DFT results

Ba2SrZr3O9 (P4/mmm) | GGA-PBE | cell parameter a: 4.209 Å | lattice constant c: 12.63 Å | density ρ: 5.791 g cm⁻³ | mean nearest-neighbour (NN) spacing: 2.271 Å
Sn4S2TeSe (Pm) | HSE | calculated band gap: 0.84 eV
VPtTe4 (C2/m) | PBE+D3(BJ) | magnetic moment per atom: 0.25 μB/atom
TaCr5N6 (P-6m2) | SCAN | density of states within about 0.4 eV of the Fermi energy: 0.670 states/eV per atom
WMoO6 (Amm2), (001)-plane biaxial strain: -1.5% | rev-vdW-DF2 | d_max from W to its first coordination shell: 1.927 Å | lattice strain perpendicular to the (001) planes: 2.321 %
Hf5ZrCN5 (Cm) | r²SCAN | atomic volume: 11.8 Å³ per atom
L10 NiFe (P4/mmm), at 5 GPa | r²SCAN | density of states within about 0.2 eV of the Fermi energy: 0.575 states/eV per atom | mean magnitude of the group velocity on the Fermi surface: 5.529 10⁵ m/s | spin polarization P close to the Fermi level: -57.61 % | highest spin magnetic moment among all atomic sites: 3.073 μB [measured: NiFe (alloy, Fm-3m) at ambient pressure: ordered moment 2.6 μB (for Fe, neutron diffuse scattering)]
GaAl4Sb5 (R3m) | DFT-LDA | CBM effective mass: 0.08 mₑ
Sb2S3, sheet | HSE | calculated band gap: 1.79 eV
WMoS2Se2 (P-6m2) | GFN1-xTB (tight binding) (remark: doubtful: it relaxed to a cell whose proportions differ from the given one's by over 8%) | atomic volume: 18.2 Å³ per atom
Zn5Se3Te2 (Imm2) | SevenNet-0 (machine-learned potential) | atomic volume: 25.9 Å³ per atom
BiSb3SeTe5 (R3m), (0001)-plane biaxial strain: -1% | PBE+D3(BJ) | atomic volume: 30.8 Å³ per atom
BaTiO3 (Amm2), +2% biaxial strain in the (010) plane, other dimensions held | GGA-PBEsol | min. optical phonon freq. at Γ (imag. as negative): -191.6 1/cm | mean electronic dielectric constant ε_∞: 5.781 | n_∞ (orientational average): 2.404 [measured: unstrained BaTiO3 (P4mm): electronic permittivity 5.8 (square of refractive index); unstrained BaTiO3 (orthorhombic, Amm2): refractive index 2.395 (at 589 nm, least principal value)]
Li2TiWO6 (R3), at 6 GPa | GGA-PBEsol | volumetric change: -5.704 %
Sn2Ge3Si3 (Cm), uniaxially strained by +2% along [100] | GGA-PBEsol | total energy per atom referenced to zero strain: 3.662 meV per atom | uniaxial stress σ (positive in tension): 2.477 GPa
Ta3NbRu4 (I4/mmm) | SevenNet-l3i5 (machine-learned potential) | atomic volume: 16.1 Å³ per atom
Al2PAs (R3m), (11-20)-plane biaxial strain: -3.6% | GGA-PBEsol | lattice strain perpendicular to the (11-20) planes: 2.708 %
AlCo3 (Pm-3m) | MACE-MPA-0 (machine-learned potential) | E_form: -0.18 eV atom⁻¹
SnGeO4 (Cmmm), -1.5% uniaxial strain along [001] | GGA-PBEsol | total energy per atom referenced to zero strain: 2.723 meV per atom | uniaxial stress σ (positive in tension): -5.316 GPa
YScO3 (P2/m), (001)-plane biaxial strain: -1% | GGA-PBE | hole effective mass (harmonic mean over directions): 0.907 mₑ | total energy per atom referenced to zero strain: 1.083 meV per atom | mean in-plane stress σ_∥ (positive = tensile): -1.212 GPa
wurtzite SiGe (P63mc) | MACE-MPA-0 (machine-learned potential) | Hill-averaged shear modulus G_H: 46.44 GPa | Hill Young's modulus E_H: 116.0 GPa | relative total energy (Imm2 phase taken as zero): 11.05 meV per atom | Poisson's ratio (Voigt–Reuss–Hill average): 0.249 | Vickers hardness H_V from an empirical formula: 7.012 GPa | longitudinal wave velocity of the polycrystalline aggregate: 6.032 km s⁻¹
zinc-blende GaBi (F-43m), +1.6% uniaxial strain along [001] | MS2 (remark: doubtful: the k-mesh, or the interpolation on it, may be too coarse) | density of states within about 0.2 eV of the Fermi energy: 0.103 states/eV per atom
MoSiC2 (P-4m2), +2% biaxial strain in the (001) plane | AM05 | atomic volume: 11.8 Å³ per atom
TaMo (Pm-3m), (111)-plane biaxial strain: +0.5% | vdW-DF-cx | density of states within about 0.2 eV of the Fermi energy: 0.584 states/eV per atom | mean magnitude of the group velocity on the Fermi surface: 8.079 10⁵ m/s | total energy per atom referenced to zero strain: 0.931 meV per atom | mean in-plane stress σ_∥ (positive = tensile): 1.565 GPa